Computed values

r²SCAN+rVV10 gives Sc2AsTe (space group R-3m) a volume of 22.7 Å3/atom.

DFT-r2SCAN predicts that As12 Cd3 Ge1 Sn5 Zn3 (space group P1) has a volume of 26.3 Å3/atom.

DFT-HSE06 gives KNaTaNbO6 (space group Pmmm) a volume of 12.4 Å3/atom.

rVV10 predicts that S1 Se7 V4 (space group P3m1) has a volume of 20.5 Å3/atom.

DFT-HSE06 gives Cl4 Mg1 Tl2 (space group C2/m) a volume of 28.1 Å3/atom.

DFT-HSE06 predicts that La2 S3 (space group Fddd) has a volume of 31.6 Å3/atom. As measured, La2 S3 (Pnma) has a volume of 25.78 Å³/atom (diffraction).

DFT-PBEsol gives Ag1 Hf1 Mg1 Ti1 (space group Cmm2) a volume of 18.9 Å3/atom.

DFT-PBEsol predicts that Ag2 Au2 La1 (space group I4/mmm) has a volume of 21.3 Å3/atom.